{"compound": "Fe3 W1", "space_group": "Pm-3m, #221", "method": "DFT-r2SCAN", "remark": "without LO-TO splitting", "ω_max(Γ) [cm^-1]": 299}
{"compound": "Al3 C1 Cr8", "space_group": "P422, #89", "method": "DFT-PBEsol", "remark": "without LO-TO splitting", "ω_max(Γ) [cm^-1]": 648}
{"compound": "Cd1 O4 Zn3", "space_group": "P-4m2, #115", "method": "rev-vdW-DF2", "calculated bandgap energy [eV]": 0.24, "observed": "Cd1 O4 Zn3 (alloy, P63mc): band gap 2.46 eV (film, near-band-edge luminescence)"}
{"compound": "fluorite-type PtSn2", "method": "LAK", "remark": "doubtful", "average DOS within approximately ±0.4 eV of the Fermi level [states/eV per atom]": 0.356}